Simulation summary

formula	symmetry	system	lab value	theory	remark	result
GaLaSi2	P-3m1	lattice parameters set to LaAlSi2 values	-	HSE06	-	lowest optical phonon at the zone centre (negative if imaginary) 62.52 cm⁻¹
Cs2PdBr3Cl	Amm2	-	-	PBEsol	-	volume 39.4 Å³/atom
Al3CuAs2Se2	P-4m2	-	-	LDA	doubtful: it includes the strain energy of another functional's geometry	energy of formation -0.53 eV/atom
cubic antiperovskite AgMn3N	-	-	volume = 12.99 Å³/atom (diffraction)	BEEF-vdW	not the ground state	volume 13.1 Å³/atom
VPdNi2Ge2	P4mm	-	-	HISS	-	density of states within about 0.2 eV of the Fermi level 0.425 states/eV per atom
Cu4PdHf	F-43m	-	-	HSE06	doubtful: it includes the strain energy of another functional's geometry	energy of formation -0.32 eV/atom
Sc2Mn3Ir	R-3m	-	-	SevenNet-l3i5 (machine-learned potential)	-	lowest optical phonon at the zone centre (negative if imaginary) -72.60 cm⁻¹
AlGaNP	P3m1	+3% [0001] uniaxial strain	-	PBEsol	-	energy relative to the unstrained cell 9.986 meV/atom; uniaxial stress, positive in tension 6.937 GPa